Compound  Symmetry  Case  Method  Remark  Result  measured
TiZrSiGe  P21/m  (100) surface, 9.7 Å film  DFT (PBE)  doubtful: it includes the strain energy of another functional's geometry  surface energy per unit area 1.83 J m⁻²  -
BeZn3S4  P-43m  -  DFT (PBE)  -  mean clamped-ion dielectric constant 5.745; direction-averaged n(0) 2.397; birefringence (ne − no) 0.000  -
Sb4S3Te3  P1  neutral Te vacancy (site 3 of 3), 40-atom cell  PBE+D3(BJ)  -  average outward relaxation of the first-neighbor shell around the defect -0.198 Å; maximum host-atom displacement 0.471 Å  -
rh-indium oxide  -  (0001) surface, 14.6 Å film  HSE06@PBE  -  ionization potential 7.57 eV  In2O3 (Ia-3): ionisation energy = 8.15 eV
YSc2N3  Immm  (001) surface, 19.5 Å film  DFT (r2SCAN)  -  electron affinity 3.48 eV  -
beta-MgAgSb  P4/nmm  Se incorporated on the Sb sublattice, 1 in 8  DFT (PBE)  -  density of states within about 0.4 eV of the Fermi energy 0.275 states/eV per atom  -
AuCaAs  P63/mmc  neutral As vacancy defect, 24-atom cell, from the pure elements  MACE-MPA-0 (machine-learned potential)  -  formation energy 1.86 eV  -
Si2CGe  P3m1  under +2% of biaxial strain in the (0001) plane (on the ordered crystal's own axes)  DFT (PBEsol)  -  a 3.560 Å; lattice parameter c 5.904 Å  -
MgHgZnTe3  P3m1  neutral Cu interstitial, 24-atom cell, from the pure elements  WC  doubtful: it includes the strain energy of another functional's geometry  formation energy 1.28 eV  -
RuPbO3  I4/mcm  -  DFT (PBEsol)  -  E_f -1.01 eV per atom  -
Al6P2AsSb3  Pmm2  neutral P vacancy defect (site 2 of 2), 48-atom cell  optB88-vdW  doubtful  total spin magnetic moment of the cell 0.333 μ_B; largest on-site spin moment 0.090 μ_B  -
AlPd  -  (001) film, about 7 Å thick, with Ge for the outermost Al  RPBE  -  density of states within about 0.2 eV of the Fermi energy 0.320 states/eV per atom  -
Mn3CrTe4  P-3m1  (10-10) surface, 10.7 Å film  DFT (PBEsol)  not the ground state  largest on-site spin moment 3.677 μ_B  -
Sn2CuCoNb2  P3m1  (11-20) surface, 8.7 Å film  DFT (r2SCAN)  -  electron work function 4.50 eV  -
aluminum arsenide  -  (110) surface, 8.1 Å film  DFT (r2SCAN)  doubtful: it includes the strain energy of another functional's geometry  surface energy per unit area 0.85 J m⁻²  -
MoTi  Cmmm  (010) surface, 6.9 Å film  DFT (LDA)  -  surface energy per unit area 2.61 J m⁻²  -
rock-salt cadmium sulfide  Fm-3m  -  vdW-DF2  doubtful: the gap is so narrow that the bands may be crossed or inverted  theoretical Eg 0.04 eV  CdS (P63mc): band gap = 2.5 eV
AuRbS  Cmcm  (100) surface, 13.2 Å film  PBEsol+D3(BJ)  -  ionization potential 4.41 eV  -
PbTi3  P63/mmc  (0001) surface, 4.7 Å film  DFT (LDA)  -  theoretical Eg 0.00 eV  -
NbAg3Te2S2  Cmm2  -  HSE06@PBE  -  theoretical Eg 2.00 eV  -
W2S3Se  Pmn21  neutral W vacancy (next to 3 S and 3 Se), 24-atom cell  GFN1-xTB (tight binding)  -  theoretical occupied-unoccupied gap 0.000 eV  -
tungsten  -  (110) surface, 8.9 Å film  SCAN  -  theoretical Eg 0.00 eV  bulk W (Im-3m): band gap = 0 eV (a metal, no gap)
Ge5Si  P63mc  neutral Ge antisite on the Si site, 48-atom cell  DFT (PBE)  -  average outward relaxation of the first-neighbor shell around the defect 0.040 Å; maximum host-atom displacement 0.051 Å  -
SnSi5  P3m1  (11-20) surface, 7.9 Å film, hydrogen-capped  DFT (r2SCAN)  -  surface energy γ relative to the bulk crystal and gas-phase H2 0.071 J m⁻²  -